Lattice constant c, by material and method

BaBPO5 (P3221). Calculations give 6.999 Å with r2SCAN meta-GGA. Measurements give 6.989 Å (diffraction) and 7.037 Å (trigonal).

CePd2Si2 (I4/mmm). Calculations give 9.99 Å with DFT (PBEsol). Experiment gives 9.889 Å (293 K, neutron powder diffraction) and 9.88 Å (ThCr2Si2 type).

Zr5Sn4 (P63/mcm). Calculations give 5.955 Å with r2SCAN meta-GGA. Measurements give 5.933 Å (hexagonal filled Mn5Si3 type (Ti5Si4 type in paper), powder XRD).

DyIr2Si2 (I4/mmm). Calculations give 9.895 Å with DFT (PBEsol). Experiment gives 9.856 Å.

gamma-MoC (P-6m2). Calculations give 2.818 Å with r2SCAN meta-GGA, 2.826 Å with DFT (PBE) and 2.806 Å with DFT (PBEsol). In the lab it is 2.81 Å (simple hexagonal), 2.809 Å (γ, hexagonal) and 2.786 Å (hexagonal, diffraction database reference).

Sr3Ag2 (R-3). Calculations give 18.57 Å with r2SCAN meta-GGA. Measurements give 18.61 Å (diffraction).

CsNO3 (P31). Calculations give 7.917 Å with DFT (PBE), 7.833 Å with PBE0, 7.709 Å with r2SCAN meta-GGA, 7.667 Å with DFT (PBEsol) and 7.413 Å with DFT-LDA. In the lab it is 7.8 Å (diffraction).

NaSnN (P63mc). Calculations give 10.86 Å with r2SCAN meta-GGA, 10.88 Å with DFT (PBEsol) and 10.73 Å with r²SCAN+D3(BJ). Measurements give 10.892 Å (220 K, diffraction).

LuTiSi (P4/nmm). Calculations give 7.373 Å with r2SCAN meta-GGA and 7.4 Å with DFT (PBE). Measurements give 7.379 Å (powder X-ray diffraction) and 7.391 Å (powder X-ray diffraction).

Pd5SnSi (P4/mmm). Calculations give 6.937 Å with r2SCAN meta-GGA. Experiment gives 6.959 Å (cell quoted from ICSD entry 649621).

La3Cr2N6 (I4/mmm). Calculations give 19.77 Å with DFT (PBEsol). In the lab it is 20.508 Å.

DyMn6Ge6 (P6/mmm). Calculations give 8.128 Å with DFT (PBE). Measurements give 8.152 Å (diffraction) and 8.163 Å.

KNiP3O9 (R3). Calculations give 7.086 Å with DFT (PBE) and 7.083 Å with PBE+U. Experiment gives 6.962 Å (diffraction).

K2PtCl4 (P4/mmm). Calculations give 4.109 Å with DFT (PBEsol), 4.232 Å with DFT (PBE) and 4.127 Å with r2SCAN meta-GGA. Measurements give 4.105 Å (K2PtCl4 type, 120 K) and 4.105 Å (single crystal, 120 K, X-ray diffraction).

tetragonal LiYO2 (I41/amd). Calculations give 10.38 Å with r2SCAN meta-GGA, 10.51 Å with HSE06 hybrid DFT and 10.33 Å with DFT (PBEsol). Experiment gives 10.3 Å (tetragonal, powder, metastable, quenched from above 900 C) and 10.35 Å (tetragonal, α-LiFeO2 type, X-ray diffraction).

CsTmS2 (R-3m). Calculations give 23.59 Å with DFT (PBEsol). Experiment gives 23.941 Å.